First-principles data

| Compound | Symmetry | Case | Theory | Remark | Result | experiment |
|---|---|---|---|---|---|---|
| zinc-blende boron phosphide | F4̄3m, No. 216 | neutral B antisite on the P site (B_P), phosphorus-rich, 54 atoms/cell | PET-OMat-S (machine-learned potential) | - | defect formation enthalpy ΔHf 3.75 eV | - |
| rhombohedral Li₂NbO₆Ta | R3̄, No. 148 | neutral Nb vacancy defect (Vac_Nb), cell size N_atoms = 40 | DFT-PBEsol | - | calculated widest band gap in the vicinity of the Fermi level 2.083 eV; calculated HOMO-LUMO energy gap ΔEHL 0.000 eV | - |
| zirconia (ZrO₂) | - | slab cut parallel to the (010) plane, approx. thickness 8 Å, W instead of the outermost Zr | DFT-r2SCAN | - | EA 3.97 eV | - |
| tetragonal KLaO₆Ti₂(100) surface | I4̄2m, No. 121 | film thickness 5.5 Å | DFT-PBEsol | - | IP 5.13 eV | - |
| Sr3AsBr3 | Pm-3m, no. 221 | neutral bromine-on-arsenic antisite defect, calculated in a cell of 28 atoms | DFT-PBEsol | - | total magnetic moment per cell 0.008 μB; max. atomic spin moment ms 0.000 μB | - |
| rhombohedral ordered Sn₀.₅Ge₀.₂₅Si₀.₂₅(112̄0) surface | R3m, No. 160 | H-passivated thin film, t = 4.3 Å | DFT-HSE06 | - | calculated Eg (direct) 2.650 eV | - |
| monoclinic lead metavanadate (PbV₂O₆) | C2/m, No. 12 | - | rev-vdW-DF2 | doubtful | electron band mass 6.59 m₀ | - |
| Ba3TaTi2O9 | P4/mmm | neutral O vacancy (site 4 of 4), 30-atom cell | DFT-PBE | - | mean radial displacement of the defect's first coordination shell (positive outward) 0.189 Å; greatest distance moved by any host atom 0.189 Å | - |
| rhombohedral ordered PbS₀.₅Se₀.₅(112̄0) surface | R3̄m, No. 166 | film thickness 8.6 Å | DFT-PBE | - | mean nearest-neighbour (NN) spacing 2.786 Å; slab thickness d between the centres of the outermost atoms 6.495 Å; minimum atomic pair distance r_min 2.747 Å | - |
| rhombohedral MgN₂Zr(112̄0) surface | R3̄m, No. 166 | film thickness 8.0 Å | DFT-PBE | - | IP 3.78 eV | - |
| orthorhombic osmium diboride | Pmmn, No. 59 | P incorporated on the B sublattice (P_B), 1/16 substitution | DFT-PBE | - | average DOS within approximately ±0.4 eV of the Fermi level 0.240 states/eV per atom | - |
| trigonal AgCrTe₂(112̄0) surface | P3̄m1, No. 164 | film thickness 8.3 Å | AM05 | - | average DOS within approximately ±0.2 eV of the Fermi level 0.337 states/eV per atom; spin polarisation of the electronic states near the Fermi level 97.92 %; max. atomic spin moment ms 3.243 μB | - |
| face-centered cubic lithium | - | - | DFT-PBEsol | - | unit-cell edge length a 4.322 Å | a = 4.388 Å (γ, fcc, cold-worked, below -201 C) |
| monoclinic KS₂Sb(001) surface | C2/c, No. 15 | film thickness 11.9 Å | HSE06@PBE | - | calculated band gap Eg 2.17 eV | bulk KS2Sb (C2/c): band gap = 1.67 eV (polycrystal, 300 K, database entry flagged as not calculated) |
| rhombohedral AlIn₃Mg₂O₈ | R3̄m, No. 166 | - | DFT-HSE06 | - | calculated widest band gap in the vicinity of the Fermi level 3.767 eV; calculated HOMO-LUMO energy gap ΔEHL 3.767 eV | - |
| rhombohedral C₃NTi₄(112̄0) surface | R3̄m, No. 166 | film thickness 7.6 Å | BLYP | - | work function Φ 3.31 eV | - |
| monoclinic Al₂CHf₆N | C2/m, No. 12 | - | DFT-PBEsol | - | mean atomic volume 16.7 A^3/atom | - |
| δ-gallium selenide | - | two-dimensional (2D) nanosheet, 3 layers thick | rev-vdW-DF2 | - | directionally averaged hole effective mass (harmonic mean) 1.851 m₀ | - |
| monoclinic Al₃As₃Bi₂Ga₃Sb | Cm, No. 8 | - | DFT (LDA) | doubtful: it includes the strain energy of another functional's geometry | enthalpy of formation -0.17 eV/atom | - |
| orthorhombic AlInN₅Y₃ | Imm2, No. 44 | - | DFT-r2SCAN | - | crystal density 6.026 g/cm³; mean nearest-neighbour (NN) spacing 2.287 Å; unit-cell edge length a 3.317 Å; cell parameter along the b axis 4.780 Å; lattice constant c 16.63 Å; mean interatomic distance between yttrium and its 6 nearest neighbouring atoms 2.382 Å | - |
| trigonal AsBrZr | P3m1, No. 156 | two-dimensional (2D) nanosheet, 1-layer | DFT-PBEsol | - | calculated band gap Eg 1.62 eV | - |
| rhombohedral Bi₂GeTe₄ | R3̄m, No. 166 | two-dimensional (2D) nanosheet, 2 layers thick | DFT-HSE06 | - | IP 5.28 eV | - |
| monoclinic AlGaIn₂Sb₄ | Pm, No. 6 | - | DFT-PBE | - | mean atomic volume 33.0 A^3/atom | - |
| L10 FeNi(110) surface | P4/mmm, No. 123 | film thickness 3.5 Å | DFT-PBEsol | - | net magnetization 1.79 Bohr magnetons per atom | - |